Calculated properties

Task: estimate the HSE12 result for the Pt$_2$Cu (001) surface (I4/mmm) (11.2-Å-thick slab) (remark: doubtful: it includes the strain energy of another functional's geometry).
Answer: surface energy 2.0 J/m²

Task: estimate the HSE06 result for a neutral S vacancy in K2MoO3S (C2/m) (28-atom cell, from the pure elements).
Answer: formation energy 3.0 eV

Q: What does PBEsol give for neutral rhodium on the platinum site in FeRh$_2$Pt (P4/mmm) (32-atom supercell, referenced to the pure elements)?
A: The formation energy is 0.3 eV.

Task: estimate the N12 result for the BaCuBiSe$_3$ (010) surface (P2$_1$/m) (8.3-Å-thick slab).
Answer: calculated band gap 1.2 eV

Q: What does LDA give for neutral zinc on the scandium site in ScZn$_2$ (P6/mmm) (calculated in a cell of 36 atoms)?
A: The density of states within about 0.4 eV of the Fermi level is 0.629 states/eV per atom.

Q: What does r2SCAN give for the TaAu$_5$ (10$\bar{1}$0) surface (P$\bar{6}$2m) (17.1-Å-thick slab)?
A: The density of states within about 0.2 eV of the Fermi level is 0.476 states/eV per atom.

Q: What does HISS give for ScTe (P6$_3$/mmc)?
A: The density of states within about 0.4 eV of the Fermi level is 0.483 states/eV per atom.

Task: estimate the r2SCAN result for the (11-20) surface of Co2NiAl3 (P3m1) (8.1 Å film).
Answer: density of states within about 0.2 eV of the Fermi level 0.547 states/eV per atom, spin polarisation near the Fermi level -25.18 % and largest spin moment on one atom 1.921 μB

Q: What does r2SCAN give for the (11-20) surface of BaSrMgPd (R3m) (11.4 Å film)?
A: The calculated band gap is 0.0 eV.

Task: estimate the PET-OMat-S (machine-learned potential) result for LaCu$_2$Au (Cmcm).
Answer: shear modulus (Hill average) 24.09 GPa, Young's modulus (Hill average) 65.48 GPa, highest zone-centre vibration of the computed cell 182.3 cm⁻¹, energy of mixing from LaAu3 and LaCu3 in the P63/mmc structure -25.16 meV/atom, Poisson's ratio (Hill average) 0.359 and longitudinal speed of sound in a polycrystal 3.408 km/s

Task: estimate the PBEsol result for SrCaAuAl (Amm2).
Answer: volume 28 Å³ per atom

Task: estimate the MEAM (force field) result for Pt (P6$_3$/mmc).
Answer: volume 15 Å³ per atom
In the lab, Pt (Fm-3m) shows a volume of 15.08 Å³/atom (diffraction).

Q: What does HSE06 give for a substitutional palladium impurity at the copper site (site 3 of 3) in Sr$_2$Cu$_4$Ga$_3$Sn (P$\bar{4}$m2) (dopant: Pd, 6.25%)?
A: The density of states within about 0.4 eV of the Fermi level is 0.361 states/eV per atom.

Task: estimate the r2SCAN result for SrLaCo (Cmcm) (remark: without LO-TO splitting).
Answer: highest zone-center phonon 215 cm⁻¹

Task: estimate the HSE06 result for the VRh (110) surface (P4/mmm) (21.0-Å-thick slab).
Answer: calculated band gap 0.0 eV

Q: What does LDA give for ordered In$_{0.125}$Ga$_{0.125}$Al$_{0.75}$P$_{0.5}$As$_{0.5}$ (Imm2) (remark: doubtful: it includes the strain energy of another functional's geometry)?
A: The formation energy is -0.5 eV per atom.

Task: estimate the HSE06 result for the CsO$_2$Cl (100) surface (Cmcm) (12.9-Å-thick slab).
Answer: ionization energy 5.8 eV

Task: estimate the PBEsol result for a substitutional cadmium impurity at the zinc site in ZnIn$_2$SnAs$_4$ (I$\bar{4}$2m) (1 of 4 replaced).
Answer: substitution energy 0.3 eV

Task: estimate the r2SCAN+SOC result for the W$_6$Ag (10$\bar{1}$0) surface (R$\bar{3}$) (10.3-Å-thick slab).
Answer: work function 4.7 eV

Task: estimate the r2SCAN+D3(BJ)-ATM result for BaH2Cu3V2O10 (C2/m) (remark: not the ground state).
Answer: largest spin moment on one atom 0.714 μB

Task: estimate the r2SCAN result for a substitutional aluminum impurity at the silicon site (site 3 of 6) in GeSi$_3$C (R3m) (1 of 18 replaced).
Answer: density of states within about 0.4 eV of the Fermi level 0.106 states/eV per atom

Q: What does PBEsol give for a neutral selenium vacancy (next to 3 In and 1 Sb) in AgIn$_4$SbSe$_8$ (R3m) (calculated in a cell of 28 atoms)?
A: The density of states within about 0.4 eV of the Fermi level is 0.122 states/eV per atom.

Task: estimate the BEEF-vdW result for a substitutional iodine impurity at the selenium site in ScAsSe (Pnma) (1 of 8 replaced).
Answer: calculated gap between filled and empty levels 0.000 eV

Q: What does PBEsol give for Hf6MoAl (C2/m)?
A: The density of states within about 0.4 eV of the Fermi level is 0.891 states/eV per atom.